{"formula": "Sc2InN3", "sg": "I4/mmm", "case": "-1.2% uniaxial strain along [001]", "xc": "PET-OMAD-S (machine-learned potential)", "mean atomic volume [Å³ per atom]": 11.6}
{"formula": "B4 MgSe", "case": "at a pressure of 1.5 GPa", "xc": "LDA", "mean atomic volume [Å³ per atom]": 24.6}
{"formula": "Cu3Ir", "sg": "Pm-3m", "xc": "PBEsol", "mean atomic volume [Å³ per atom]": 12.0}
{"formula": "tetragonal PtS", "case": "-3% biaxial strain parallel to (001)", "xc": "PET-OMat-S (machine-learned potential)", "mean atomic volume [Å³ per atom]": 18.4, "lab value": "unstrained PtS (P42/mmc): volume 18.36 Å³/atom (diffraction)"}
{"formula": "InMg3", "sg": "P63/mmc", "xc": "PBEsol", "mean atomic volume [Å³ per atom]": 22.0}
{"formula": "W2Zr", "sg": "Fd-3m", "xc": "PET-OMat-S (machine-learned potential)", "mean atomic volume [Å³ per atom]": 18.8, "lab value": "volume 18.36 Å³/atom (diffraction)"}
{"formula": "TaTi2B6", "sg": "R-3m", "xc": "PET-OMAD-S (machine-learned potential)", "mean atomic volume [Å³ per atom]": 8.6}
{"formula": "Co2P", "sg": "Fm-3m", "xc": "r²SCAN", "mean atomic volume [Å³ per atom]": 11.2, "lab value": "Co2P (Pnma): volume 10.92 Å³/atom (diffraction)"}
{"formula": "rorisite (CaClF)", "sg": "P4/nmm", "case": "at a pressure of 2 GPa", "xc": "LDA", "mean atomic volume [Å³ per atom]": 15.6, "lab value": "CaClF (P4/nmm) at ambient pressure: volume 17.23 Å³/atom (diffraction)"}
{"formula": "wurtzite InN", "sg": "P63mc", "xc": "PET-OMAD-S (machine-learned potential)", "mean atomic volume [Å³ per atom]": 15.5, "lab value": "volume 15.39 Å³/atom (diffraction)"}
{"formula": "AlCuNi", "sg": "I4mm", "xc": "PET-OMat-S (machine-learned potential)", "mean atomic volume [Å³ per atom]": 12.1}
{"formula": "Ti", "sg": "P6/mmm", "case": "-1% biaxial strain parallel to (0001)", "xc": "MEAM (force field)", "mean atomic volume [Å³ per atom]": 17.5, "lab value": "unstrained Ti (P63/mmc): volume 17.66 Å³/atom (diffraction)"}
{"formula": "2H-SZn", "case": "-0.75% biaxial strain parallel to (0001)", "xc": "PBE", "mean atomic volume [Å³ per atom]": 20.0, "lab value": "unstrained SZn (P63mc): volume 19.81 Å³/atom (diffraction)"}
{"formula": "L12 PdCu3", "sg": "Pm-3m", "case": "+1.6% biaxial strain in the (001) plane", "xc": "MEAM (force field)", "mean atomic volume [Å³ per atom]": 12.1, "lab value": "unstrained PdCu3 (Pm-3m): volume 12.56 Å³/atom (diffraction)"}
{"formula": "InP", "case": "uniaxial [111] strain of -0.5%", "xc": "SCAN", "mean atomic volume [Å³ per atom]": 25.4, "lab value": "unstrained InP (F-43m): volume 25.41 Å³/atom (diffraction)"}
{"formula": "rock-salt CaS", "sg": "Fm-3m", "case": "+2% uniaxial strain along [001]", "xc": "MACE-MPA-0+D3(BJ) (machine-learned potential)", "mean atomic volume [Å³ per atom]": 22.8, "lab value": "unstrained CaS (Fm-3m): volume 23.03 Å³/atom (diffraction)"}
{"formula": "A15 V3Ge", "sg": "Pm-3n", "xc": "PBEsol", "mean atomic volume [Å³ per atom]": 13.0, "lab value": "volume 13.65 Å³/atom (diffraction)"}
{"formula": "SrCdSi", "sg": "P-6m2", "xc": "PBE", "mean atomic volume [Å³ per atom]": 27.4}
{"formula": "Cd2LiP2", "sg": "I4/mmm", "xc": "r2SCAN+rVV10", "mean atomic volume [Å³ per atom]": 20.7}
{"formula": "ScAgSe2", "sg": "P-3m1", "case": "+1.5% biaxial strain in the (0001) plane", "xc": "rev-vdW-DF2", "mean atomic volume [Å³ per atom]": 22.1}
{"formula": "antifluorite Li2S", "sg": "Fm-3m", "xc": "PBEsol", "mean atomic volume [Å³ per atom]": 15.1, "lab value": "volume 15.62 Å³/atom (diffraction)"}
{"formula": "O2Rh", "sg": "P42/mnm", "xc": "r²SCAN", "mean atomic volume [Å³ per atom]": 10.4}
{"formula": "zinc-blende AlP", "sg": "F-43m", "xc": "GFN1-xTB (tight binding)", "mean atomic volume [Å³ per atom]": 21.5}
{"formula": "Al", "case": "-1% biaxial strain parallel to (110)", "xc": "PET-OMAD-S (machine-learned potential)", "mean atomic volume [Å³ per atom]": 16.0, "lab value": "unstrained Al (Fm-3m): volume 16.41 Å³/atom (diffraction)"}
{"formula": "tetragonal BaCu2S2", "case": "-1.5% biaxial strain parallel to (001)", "xc": "PET-MAD-S 1.6 (machine-learned potential)", "mean atomic volume [Å³ per atom]": 18.7, "lab value": "unstrained BaCu2S2 (Pnma): volume 19.67 Å³/atom (diffraction)"}
{"formula": "TaRhW2", "sg": "P4/mmm", "xc": "RPBE", "mean atomic volume [Å³ per atom]": 16.5}
{"formula": "ZrW3N4", "sg": "Pm-3m", "xc": "PET-OMAD-S (machine-learned potential)", "mean atomic volume [Å³ per atom]": 10.4}
{"formula": "TaHfC2", "sg": "P4/mmm", "xc": "PBE", "mean atomic volume [Å³ per atom]": 11.6}
{"formula": "γ-AlTi", "xc": "r²SCAN", "mean atomic volume [Å³ per atom]": 16.1}
{"formula": "GaInP2", "sg": "R-3m", "xc": "PBE", "mean atomic volume [Å³ per atom]": 19.6}
{"formula": "hexagonal Na3P", "xc": "r2SCAN+rVV10", "mean atomic volume [Å³ per atom]": 22.8, "lab value": "volume 23.32 Å³/atom (165 K, diffraction)"}
{"formula": "AlBN2", "sg": "P-4m2", "case": "+2% biaxial strain parallel to (110)", "xc": "optB88-vdW", "mean atomic volume [Å³ per atom]": 8.4}